Simulation summary

## Mg2GaSbN4 in Pmc21
PET-OMAD-S+D3(BJ) (machine-learned potential) results
bulk elastic modulus: 136 GPa

## ScCuB in Cmcm, (100) surface, 5.1 Å film
PET-MAD-S 1.6 (machine-learned potential) results
surface energy per unit area: 2.40 J/m2

## HfTiC2 (hafnium titanium carbide) in Pmmn
MVS results
computed band gap: 0.00 eV

## Sc2PSb in C2/m
r2SCAN+SOC results
average volume per atom: 21.9 A^3/atom

## corundum-type In2O3 in R-3c
DFT-HSE06 results
average volume per atom: 12.7 A^3/atom
experimental value: volume 12.61 Å³/atom (diffraction)

## Sr2Pt3Zn4In in C222, Cd substituting for Zn (site 1 of 3), 1 in 12
DFT (LDA) results
electronic density of states near the Fermi level (within about 0.4 eV): 0.392 states/eV per atom

## Pt-Sn compound Pt4Sn in I4/m, (110) surface, 8.9 Å film
DFT-PBEsol results
surface energy per unit area: 1.98 J/m2

## Zn-Al compound Zn13Al2 in R-3m, neutral Zn-site vacancy (V(Zn)) (6-fold site), 30-atom cell
DFT (LDA) results
electronic density of states near the Fermi level (within about 0.4 eV): 0.346 states/eV per atom

## Ge3Si3N8 in Cc, neutral Ge-site vacancy (V(Ge)) (site 1 of 3), 28-atom cell, from the pure elements
MACE-MPA-0 (machine-learned potential) results
E_form: 6.42 eV

## Ba3MnN3 (barium manganese nitride) in P63/m
DFT-r2SCAN results
a-axis lattice constant: 8.144 Å
lattice constant c: 5.504 Å
experimental value: a = 8.05 Å

## Ti-Co-Cu compound Ti3Co2Cu3 in P-62m, (10-10) surface, 11.2 Å film
r2SCAN+rVV10 results
electronic density of states near the Fermi level (within about 0.2 eV): 0.833 states/eV per atom

## BaAlSnH (barium aluminum tin hydride) in P3m1, (11-20) surface, 6.9 Å film
DFT-r2SCAN results
ionisation energy: 3.87 eV